Simulation summary

Crystal  Space group  measured  Method  Result
PtSi (platinum monosilicide)  Fm-3m, No. 225  PtSi (Pnma): formation enthalpy -120 kJ/mol (298.15 K)  SevenNet-0 (machine-learned potential)  energy of formation -0.40 eV/atom
Sc2ZnSi  P4/mmm, No. 123  -  PBEsol  volume 17.6 Å³/atom